Crystal	Space group	Case	Functional	Result	experiment
lead sulfide PbS	P4/nmm	-	LDA	volume per atom 24.2 Å³ per atom	PbS (Fm-3m): volume 25.86 Å³/atom (120 K, diffraction)
BP	P6_3/mmc	external pressure of 2 GPa	mBEEF	theoretical E_gap 0.00 eV	BP (zinc blende, F-43m) at ambient pressure: band gap 2.0 eV